Computed values

Crystal & Symmetry & System & measured & Method & Remark & Computed lowest direct bandgap [eV] \\
\hline
SnO$_{2}$ (tin(IV) oxide) & #154 & - & SnO2 (P42/mnm): band gap = 3.64 eV & HSE03 & - & 3.153 \\
β-cristobalite silicon(IV) oxide & #227 & biaxially strained by +1% in the (111) plane & unstrained SiO2 (P42/mnm): optical gap = 8.75 eV (single crystal, 290 K, optical absorption threshold) & PBE0@PBE & - & 7.883 \\
Ag$_{5}$AuCl$_{6}$ & #146 & - & - & GFN1-xTB (tight binding) & - & 2.080 \\
SnGe$_{3}$O$_{8}$ & #12 & -0.5% strain applied along the [001] axis & - & HSE06@PBE & - & 3.418 \\
Si$_{3}$N$_{4}$ (trisilicon tetranitride) & #220 & in the Ge$_{3}$N$_{4}$ lattice & unstrained Si3N4 (cubic spinel, Fd-3m): band gap = 4.8 eV (powder, soft X-ray absorption and emission spectroscopy) & HSE06@PBE & - & 3.999 \\
MoWO$_{6}$ & #139 & biaxially strained by -1.5% in the (100) plane & - & LDA & doubtful: the gap is so narrow that the bands may be crossed or inverted & 0.047 \\
Sn$_{2}$S$_{3}$Se & #156 & under 4 GPa pressure & - & PBE0@PBE & - & 2.292 \\
Al$_{2}$AsPO$_{8}$ & #16 & - & - & PBE0@PBE & - & 6.258 \\
10H-zinc monosulfide & #186 & biaxially strained by -0.8% in the (10$\bar{1}$0) plane & unstrained ZnS (sphalerite, F-43m): band gap = 3.6 eV (at Γ) & HSE06@PBE & - & 3.442 \\
CuPt-ordered In2PAs & R3m & - & - & HSE06 & - & 0.847 \\
GeSc$_{2}$Se$_{4}$ & - & freestanding sheet, in-plane ε$_{xx}$ = ε$_{yy}$ = +1.5% & - & r2SCAN+rVV10 & - & 0.703 \\
Ge4SSe3 & Pm & - & - & HSE06 & - & 1.573 \\
Sn$_{3}$Si$_{5}$ & #35 & +2% uniaxial deformation along [100], cell otherwise fixed & - & HSE06 & - & 0.409 \\
CuAgCl2 & P-4m2 & at 3 GPa & - & PBEsol & - & 0.313 \\
Pb$_{2}$Ba$_{3}$O$_{7}$ & #139 & - & - & HSE06 & - & 1.895 \\
TiSiO4 & Cmmm & - & - & GW (G0W0@LDA) & - & 2.878 \\